DFT results

According to PET-OMat-S (machine-learned potential), monoclinic W2Ta3C5 (C2/m, monoclinic) has an incompressibility of 318 GPa.
According to r2SCAN, rhombohedral GaInLu2O6 (R3, rhombohedral) (remark: doubtful: it includes the strain energy of another functional's geometry) has an E_form of -2.9 eV per atom.
According to PBE, rhombohedral Zn4CdS4Te (R3m, rhombohedral) ((0001)-plane biaxial strain: -1%) (remark: doubtful: the gap is so narrow that the bands may be crossed or inverted) has a calculated E_gap of 0.1 eV.
According to PBEsol, rhombohedral bismuth iron oxide (R3c, rhombohedral) ((0001)-plane biaxial strain: +1.5%) has a perpendicular strain ε⊥ along the (0001) normal of -1.231 %.
According to LDA, rhombohedral Sn3TiS8 (R-3m, rhombohedral) (+1% strain applied along the [11-20] axis) has a volume of 22 Å³/atom.
According to PET-OMat-S (machine-learned potential), orthorhombic Nb2WTaP4 (Amm2, orthorhombic) has a lowest optical-branch frequency at the BZ center (negative for an imaginary mode) of 125.0 1/cm.
At the PBE level, MnZnHf2O6 (R3) shows a maximum local spin moment of 4.458 μB.
According to revTPSS, double perovskite FeCrLa2O6 (R-3, rhombohedral) (-2% strain applied along the [0001] axis) (remark: not the ground state) has a magnetic moment of 0.8 μB per atom.
At the vdW-DF-cx level, tetragonal ordered Ge2.5Si0.5N4 (I-4, tetragonal) (remark: doubtful) shows a directionally averaged hole effective mass (harmonic mean) of 1.492 mₑ.
At the r2SCAN+D3(BJ) level, orthorhombic MoWP2I2 (Pmc2_1, orthorhombic) ((010)-plane biaxial strain: -3%) shows a volume of 21 Å³/atom.
According to vdW-DF-cx, wurtzite Si0.5Ge0.5 (P6_3mc, hexagonal) (remark: without LO-TO splitting) has a highest-frequency Γ mode without LO–TO splitting of 403 1/cm. In the lab, Si0.5Ge0.5 (diamond-type random alloy, Fd-3m) shows a highest zone-centre phonon of 490 cm⁻¹ (film, 300 K, Raman scattering).
At the PBE level, orthorhombic ordered LuSi0.5Ge0.5 (Pmn2_1, orthorhombic) shows a DOS near EF (about ±0.2 eV) of 0.391 states/eV per atom.